Calculated properties

At the r2SCAN meta-GGA level, ThAgLiRb2O4 (Cm, No. 8) shows a volume of 18 Å³ per atom. According to GFN1-xTB (tight binding), BeTe (P4_2/mnm, No. 136) (-2% uniaxial strain along [110]) has a volume of 22 Å³ per atom. According to DFT (PBEsol), Mo5HfGe2 (P-4m2, No. 115) has a volume of 15 Å³ per atom. When unstrained Nb (Im-3m) is measured, the volume is 18.56 Å³/atom (diffraction). According to SG4, Nb (+2% biaxial strain in the (001) plane) has a volume of 18 Å³ per atom. According to PET-OMat-S (machine-learned potential), CsZnSb (F-43m) has a volume of 37 Å³ per atom. At the SG4 level, PtSrGe3 (Fmm2, No. 42) shows a volume of 20 Å³ per atom. According to GFN1-xTB (tight binding), GeC (P-6m2, No. 187) (-2% biaxial strain in the (0001) plane) has a volume of 12 Å³ per atom. At the MACE-MPA-0+D3(BJ) (machine-learned potential) level, Al2BaTe2Se2 (Pnc2, No. 30) shows a volume of 32 Å³ per atom. According to r2SCAN+D3(BJ), ZrNI (P4/nmm) has a volume of 22 Å³ per atom. At the BEEF-vdW level, ordered PbS0.25Se0.5Te0.25 (P2/m, No. 10) (+0.8% biaxial strain in the (001) plane) shows a volume of 32 Å³ per atom. In experiments on BeNaSb (P63/mmc), the volume is 23.10 Å³/atom (diffraction). At the AM05 level, BeNaSb (P-6m2, No. 187) shows a volume of 24 Å³ per atom. When unstrained MnPt (P4/mmm) is measured, the volume is 14.66 Å³/atom (diffraction). According to r2SCAN+rVV10, CuAu-I-type MnPt (+1.6% uniaxial strain along [001]) has a volume of 15 Å³ per atom. According to CAM-B3LYP, Hg2CdSe2Te (Imm2, No. 44) has a volume of 31 Å³ per atom. According to DFT (PBEsol), Ni2PtCoN (P4/mmm, No. 123) (remark: not the ground state) has a volume of 11 Å³ per atom. According to optB88-vdW, Bi2CsF7 (Cmmm, No. 65) (+0.75% uniaxial strain along [001]) has a volume of 20 Å³ per atom. At the r2SCAN meta-GGA level, ordered Mg0.5Zn0.5O (P4/mmm, No. 123) (+0.5% uniaxial strain along [110]) shows a volume of 10 Å³ per atom. According to r2SCAN+D3(BJ)-ATM, zinc-blende AlP has a volume of 20 Å³ per atom. At the DFT (PBEsol) level, ordered In0.25Ga0.5Al0.25As0.25P0.75 (Cm, No. 8) shows a volume of 22 Å³ per atom. According to DFT-LDA, YHfPt4Ga2 (P-6m2) has a volume of 17 Å³ per atom. According to rigid-ion Morse (force field), Mg2NiO3 (Immm) (-0.5% uniaxial strain along [100]) has a volume of 9 Å³ per atom. At the r2SCAN meta-GGA level, K2HSI (P2_1/m, No. 11) shows a volume of 32 Å³ per atom. At the PET-OMat-S (machine-learned potential) level, ordered Hg0.25Cd0.75Se0.75Te0.25 (P3m1, No. 156) shows a volume of 32 Å³ per atom. At the r2SCAN meta-GGA level, PbCd6Te7 (R3m, No. 160) shows a volume of 37 Å³ per atom. According to DFT (PBEsol), PdMg2Si2 (P4/mbm, No. 127) has a volume of 17 Å³ per atom.